We ran PBEsol on Ag [Fm-3m] and found that its average DOS within approximately ±0.2 eV of the Fermi level is 0.263 states/eV per atom, its Fermi velocity averaged over the Fermi surface is 14.16 10⁵ m/s, its GH is 34.89 GPa, its Young's modulus (Voigt–Reuss–Hill average) is 95.40 GPa, its elastic stiffness coefficient c11 is 144.3 GPa and its elastic stiffness coefficient c12 is 107.2 GPa. When it is measured, the shear modulus is 30 GPa (bulk), the Young's modulus is 83 GPa (polycrystal, annealed, commercial purity), the C11 is 124 GPa (single crystal, 300 K) and the C12 is 93 GPa (single crystal, 300 K).
We ran PBEsol on trigonal Mn2O6ScY [P-3m1] (remark: not the ground state) and found that its maximum atom-resolved spin moment is 3.947 μ_B.
When a two-dimensional structure of Br6CrFe (-1.6% biaxial strain in its plane) is calculated with rSCAN (remark: not the ground state), the VBM depth below vacuum is 6.94 eV.
We ran PBEsol on infinite-layer CaCoO2 [P4/mmm] (-2% uniaxial strain along [100]) and found that its calculated E_gap is 0.00 eV.
When CoAuNi2Si4 [Pm] is calculated with PBEsol, the E_f is -0.43 eV/atom.
When tetragonal C2FV3 [P-4m2] is calculated with PET-OMat-S (machine-learned potential), the bulk modulus K is 153 GPa.
When trigonal CdHgS4Zn2 [P3m1] is calculated with PBE, the E_f is -0.59 eV/atom.
When hexagonal MoSeTe [P63mc] (-1% biaxial strain in the (0001) plane) is calculated with PBE+D2, the elastic strain energy is 2.760 meV per atom and the mean biaxial stress (tension positive) is -1.967 GPa.
When monoclinic BaCaHfO6Zr [Pm] (+1% uniaxial strain along [100]) is calculated with PBEsol, the elastic strain energy is 0.692 meV per atom and the uniaxial stress σ (positive in tension) is 1.747 GPa.
We ran PBE on monoclinic GeO16TiZr6 [C2] (-1.2% biaxial strain in the (001) plane) and found that its volume is 11.2 Å3/atom.
When Cu3In5Al [P3m1] is calculated with PBEsol (remark: doubtful: the k-mesh, or the interpolation on it, may be too coarse), the unit-cell edge length a is 4.366 Å and the c lattice constant is 10.62 Å.
When tetragonal Ba2O8TeW [I-4] is calculated with PBE, the effective mass of electrons is 0.96 mₑ.
When cubic C3GeSi4 [P-43m] (+0.5% uniaxial strain along [111]) is calculated with PBE, the volume is 13.0 Å3/atom.
We ran PBE on rhombohedral La2O6PbSn [R3] and found that its E_f is -2.39 eV/atom.
We ran PBEsol on B20 GeRu [P213] (-1.5% biaxial strain in the (001) plane) and found that its D_calc is 10.36 g cm⁻³, its average distance from each atom to its closest neighbor is 2.446 Å, its minimum first-shell distance around Ge is 2.446 Å, its longest Ge bond length in the first coordination shell is 3.020 Å and its relative change in the (001) interplanar spacing is 1.876 %.
When a two-dimensional structure of Bi3SbTe6 is calculated with r²SCAN, the conduction band minimum below the vacuum level is 4.25 eV.
When tetragonal Co4FePt3 [I4/mmm] (+2% biaxial strain in the (001) plane) is calculated with EAM (force field), the volume is 12.3 Å3/atom.
We ran r²SCAN on Re3Si [Pm-3n] and found that its calculated E_gap is 0.00 eV.
We ran PBE+U on V3TlO7 [P21/m] and found that its maximum atom-resolved spin moment is 1.100 μ_B.
We ran rev-vdW-DF2 on trigonal Ag2IPbSb [P3m1] and found that its harmonic average of the effective mass of holes over crystal directions is 0.279 mₑ, its GH is 6.71 GPa, its Young's modulus (Voigt–Reuss–Hill average) is 18.87 GPa, its elastic stiffness coefficient c11 is 49.84 GPa and its elastic stiffness coefficient c12 is 26.49 GPa.
When hexagonal Ge3Si [P-6m2] (+2% uniaxial strain along [0001]) is calculated with PBEsol (remark: without LO-TO splitting), the highest optical phonon frequency at Γ is 438 cm^-1.
We ran PBE on trigonal CrMoN2 [P-3m1] (remark: doubtful) and found that its average DOS within approximately ±0.2 eV of the Fermi level is 0.683 states/eV per atom and its Fermi velocity averaged over the Fermi surface is 4.314 10⁵ m/s.
When NaRb3H4 [Pmmm] is calculated with PBE, the volume is 24.1 Å3/atom.
We ran r²SCAN on monoclinic O7Rb4V2 [C2/m] and found that its maximum atom-resolved spin moment is 0.000 μ_B.
When orthorhombic PdSi2Ti [Pmn21] (on the lattice of PdNiSi2) is calculated with r²SCAN, the average DOS within approximately ±0.2 eV of the Fermi level is 0.359 states/eV per atom.
We ran SevenNet-0 (machine-learned potential) on rock-salt GaN and found that its volume is 9.8 Å3/atom. Measurements on GaN (P63mc) find a volume of 11.52 Å³/atom (diffraction).
When orthorhombic Mg2PbSeTe2 [Imm2] (-1% uniaxial strain along [010]) is calculated with SevenNet-l3i5 (machine-learned potential), the elastic strain energy is 0.276 meV per atom and the uniaxial stress σ (positive in tension) is -0.247 GPa.
We ran PBE on IrPt7Si8 [Pm] (+1.5% biaxial strain in the (100) plane) and found that its calculated E_gap is 0.00 eV.
We ran MACE-MPA-0 (machine-learned potential) on B2 CoAl [Pm-3m] (on the lattice of CoFe) (remark: without LO-TO splitting) and found that its highest optical phonon frequency at Γ is 283 cm^-1.
When cubic MnTe2 [Pa-3] is calculated with rev-vdW-DF2, the volume is 23.9 Å3/atom. In the lab, MnTe2 (Pa-3) shows a volume of 27.89 Å³/atom (diffraction).
We ran LDA on trigonal GeO8Si2Ti [P3m1] (at 20 GPa) and found that its volume is 17.0 Å3/atom.
When orthorhombic HgLuV [Fmm2] is calculated with r²SCAN, the total magnetic moment per atom is 0.00 μB/atom.